Calculated properties

We ran HSEsol on Sc3AlN4 in Cmmm, #65 ((001) biaxial strain, ε = +1.6%) and found that its calculated min. direct gap is 1.258 eV. We ran HSE06 on rock-salt CdS in Fm-3m, #225 and found that its calculated energy gap is 0.89 eV. When CdS (phase not stated) is measured, the band gap is 2.4 eV (direct, bulk). We ran PBEsol on NaHgBr2 in R-3m, #166 (with the lattice vectors of NaAuBr2) and found that its calculated energy gap is 0.00 eV. We ran PBEsol on FeCo2Ni3 in C2/m, #12 (external pressure of 5 GPa) and found that its calculated energy gap is 0.00 eV. When LuTaO4 in P-4m2 is calculated with SevenNet-l3i5 (machine-learned potential) (remark: without LO-TO splitting), the top zone-centre optical mode is 676 cm^-1. We ran HSE06@PBE on RuOS in Pmn21, #31 ((001) biaxial strain, ε = -0.8%) and found that its calculated min. direct gap is 2.835 eV. When La3Pb in Pm-3m, #221 is calculated with PBEsol, the formation energy from the elements is -0.42 eV/atom. When InAlN2 in P3m1, #156 ((0001) biaxial strain, ε = -1%) is calculated with HSEsol, the calculated min. direct gap is 1.868 eV. Measurements on Al0.5In0.5N (alloy, wurtzite, P63mc) find an optical gap of 2.56 eV (film, sputtered on sapphire, degenerate n-type 10^20-10^21 cm-3, Burstein-Moss shifted). When WZrS3Se in P3m1 (at 6 GPa) is calculated with GFN1-xTB (tight binding), the DOS near E_F (about ±0.2 eV) is 0.456 states/eV per atom. We ran r2SCAN+D3(BJ) on AgBiSCl2 in Cmcm, #63 and found that its formation energy from the elements is -0.80 eV/atom. We ran PBEsol on a freestanding sheet of NaGaSSe and found that its DOS near E_F (about ±0.2 eV) is 1.143 states/eV per atom. When ZrCo6Ge3Si3 in P-6m2, #187 is calculated with SevenNet-l3i5 (machine-learned potential), the elastic constant C44 is 63.09 GPa. We ran PBE on Dy5Ni2Bi in I4/mcm, #140 and found that its unit cell dimension a is 7.693 Å and its c-axis lattice parameter is 13.50 Å. We ran PET-OMat-S+D3(BJ) (machine-learned potential) on Li2La2Ti3O10 in I4/mmm, #139 ((110) biaxial strain, ε = +0.75%) and found that its strain energy is 0.870 meV atom⁻¹ and its mean biaxial stress (tension positive) is 1.583 GPa. When CdHgSeTe in Pmm2, #25 (strained +5.4% in shear between [001] and [010]) is calculated with revTPSS (remark: doubtful: the gap is so narrow that the bands may be crossed or inverted), the calculated min. direct gap is 0.101 eV. We ran PBE on ScCuMn2S4 in P4/mmm, #123 and found that its DOS near E_F (about ±0.2 eV) is 0.478 states/eV per atom, its spin polarization P close to the Fermi level is 31.73 % and its highest spin moment of any atom is 1.331 μ_B. We ran PBEsol0 on antiperovskite Ca3PbO in Pm-3m and found that its calculated energy gap is 0.00 eV. We ran rev-vdW-DF2 on Sn2ZrTiO6 in Pmm2, #25 (-1.5% strain applied along the [010] axis) and found that its calculated min. direct gap is 1.539 eV. We ran GW (G₀W₀@PBE) on α-LiAlO2 and found that its calculated min. direct gap is 9.010 eV. When Na2Zn in I4/mcm is calculated with LDA (remark: doubtful: it relaxed to a cell whose proportions differ from the given one's by over 8%), the minimum optical phonon frequency ω_min at the Γ point (imaginary modes negative) is 80.59 cm^-1. We ran r2SCAN on Pb4SSe3 in P4/mmm, #123 (-3% strain applied along the [001] axis) and found that its volume is 28.1 A^3/atom. When Sr2HfZrO6 in Amm2, #38 is calculated with r2SCAN (remark: doubtful: it includes the strain energy of another functional's geometry), the formation energy from the elements is -3.65 eV/atom. When KTiSe2 in R3m, #160 ((0001) biaxial strain, ε = -3%) is calculated with PET-OMat-S (machine-learned potential), the volume is 23.5 A^3/atom. When Heusler MgNi2In ((001) biaxial strain, ε = -0.75%) is calculated with PBE, the mass density is 7.216 g/cm3, the mean NN distance is 2.677 Å, the shortest bond length from In to its first coordination sphere is 2.677 Å, the longest center-to-vertex distance in the In coordination polyhedron is 2.677 Å and the out-of-plane strain normal to (001) is 1.160 %. When In4P3Sb in Amm2 is calculated with SevenNet-l3i5 (machine-learned potential), the volume is 28.9 A^3/atom. When Er4Ni13C4 in Cmmm, #65 is calculated with PBE, the volume is 12.7 A^3/atom. Experiment gives it a volume of 12.86 Å³/atom (diffraction). When K2PtC2 in P-3m1, #164 (strained +5.4% in shear between [11-20] and [1-100]) is calculated with PBEsol, the strain energy is 2.446 meV atom⁻¹ and the shear stress σ_s is 0.608 GPa. When rock-salt RbBr in Fm-3m, #225 ((110) biaxial strain, ε = -1.5%) is calculated with PBE, the static k value is 5.5. In the lab, unstrained RbBr (rock salt, Fm-3m) shows a static permittivity of 5. When Ba2RuTaO6 in Fm-3m, #225 is calculated with LDA, the DOS near E_F (about ±0.2 eV) is 0.404 states/eV per atom, the spin polarization P close to the Fermi level is -49.36 % and the highest spin moment of any atom is 0.613 μ_B. We ran r2SCAN+rVV10 on Zr2InC MAX phase in P63/mmc (+1.5% biaxial strain in the (0001) plane) and found that its DOS near E_F (about ±0.2 eV) is 0.264 states/eV per atom. When InGaP2 in P3m1, #156 ((0001) biaxial strain, ε = -0.8%) is calculated with PET-OMat-S (machine-learned potential), the minimum optical phonon frequency ω_min at the Γ point (imaginary modes negative) is 59.29 cm^-1. We ran GW (G₀W₀@PBEsol) on β-InSe in P63/mmc, #194 (external pressure of 2 GPa) and found that its calculated min. direct gap is 1.071 eV. Experimentally, InSe (P63/mmc) at ambient pressure has a band gap of 1.34 eV (12 K, photoluminescence).